Simulation summary

W₂IrPt (Pmmm, #47) / MACE-MPA-0 (machine-learned potential) / energy of formation -0.26 eV/atom
SnSiTe₃ (P3̄1m, #162), +1.5% biaxial strain in the (0001) plane / r²SCAN+rVV10 / calculated band gap 0.00 eV
Sc₂Ni₂Ge₃ (Cmcm, #63), -0.5% biaxial strain in the (001) plane / r2SCAN / longest distance from Ni to its first shell of neighbours 2.879 Å / strain normal to the (001) plane 0.334 %
CuZnGaO3 (P3m1) / rev-vdW-DF2 / volume 10.3 Å³/atom
Mg₂Sc₂Au (I4/mmm, #139) / M11-L / calculated band gap 0.00 eV
Co4CuAl3 (R-3m) / TASK / calculated band gap 0.00 eV
HgGaAlSe3Te (P1) / N12 / hole mass (harmonic mean over directions) 0.308 m_e
orthorhombic SrSnO₃ (Pnma, #62), +1.8% shear strain between [001] and [010] / r2SCAN / calculated band gap 2.62 eV; vs expt.: unstrained SrSnO3 (Pnma): band gap 3.9 eV (powder, 295 K, UV-Vis-NIR reflectance)
PdNiSi2 (P4mm) / revTPSS (remark: doubtful: it includes the strain energy of another functional's geometry) / energy of formation -0.53 eV/atom
Ta₆O (C2/m, #12) / PBEsol / volume 16.1 Å³/atom
CSi₄ (I4₁/amd, #141) / PBEsol / elastic constant C33 213.1 GPa / elastic constant C44 89.84 GPa / Poisson's ratio (Hill average) 0.264 / Vickers hardness (empirical estimate) 10.11 GPa / longitudinal speed of sound in a polycrystal 8.886 km/s / transverse speed of sound in a polycrystal 5.031 km/s
MnRhCoGe (F4̄3m, #216) / r2SCAN / density of states within about 0.2 eV of the Fermi level 0.267 states/eV per atom / mean Fermi velocity 6.577 10⁵ m/s / spin polarisation near the Fermi level 71.83 % / shear modulus (Hill average) 80.62 GPa / Young's modulus (Hill average) 212.8 GPa / elastic constant C11 265.3 GPa
PbZn₄S₄Te (Imm2, #44) / PBEsol / energy of formation -0.57 eV/atom
C15 UIr₂ / WC / net moment 0.37 μB/atom
B₂PAs (Cm, #8) / r2SCAN / lattice constant a 12.26 Å / lattice constant b 3.277 Å / lattice constant c 7.862 Å / density 4.187 g/cm³ / mean distance to the nearest neighbour 1.991 Å / β of the conventional cell 106.2 °
ZrTa2VS8 (P2/m) / r²SCAN+D3(BJ) / net moment 0.17 μB/atom